Mg2La3Sn [Cmmm], +1.2% uniaxial strain along [010] by GGA-PBEsol -> atomic volume 29.7 Å^3/atom
KLiZnO2 [C2/m] by GGA-PBEsol -> atomic volume 12.6 Å^3/atom
RbMgAgTe2 [Cmme] by DFT-LDA -> atomic volume 31.4 Å^3/atom
PtCu5Al6 [Cmmm] by r²SCAN -> atomic volume 13.1 Å^3/atom
Sc4RuCo [I422], at 4 GPa by r²SCAN+SOC -> atomic volume 18.4 Å^3/atom
B-Ta2O5 [C2/c] by MACE-MPA-0 (machine-learned potential) -> atomic volume 12.4 Å^3/atom [expt.: Ta2O5 (Pmmm): volume = 12.73 Å³/atom (diffraction)]
Cu2MnHfS4 [Fmm2] by HSE -> atomic volume 20.8 Å^3/atom
Pd3AuIn5Sn3 [Cm] by r²SCAN -> atomic volume 22.5 Å^3/atom
Fe6Pd5Ni [Immm] by PET-OMat-S (machine-learned potential) -> atomic volume 13.4 Å^3/atom
Nb16AgAu [C2/m] by GGA-PBEsol -> atomic volume 17.5 Å^3/atom
Th3P4-type Hf3N4, +1.2% uniaxial strain along [111] by HSE -> atomic volume 10.8 Å^3/atom [expt.: unstrained Hf3N4 (I-43d): volume = 10.75 Å³/atom (diffraction)]
Zn2SiO4-II, at 5 GPa by HSE -> atomic volume 11.1 Å^3/atom [expt.: Zn2SiO4 (R-3) at ambient pressure: volume = 12.46 Å³/atom (diffraction)]
KAgGaBO4 [I-4] by GGA-PBEsol -> atomic volume 11.9 Å^3/atom
Fe9Al2In [P-3m1] by r²SCAN -> atomic volume 12.7 Å^3/atom
ZrWN2 [P-6] by r²SCAN -> atomic volume 11.8 Å^3/atom
Y2Se3 [R-3] by SevenNet-l3i5 (machine-learned potential) -> atomic volume 30.3 Å^3/atom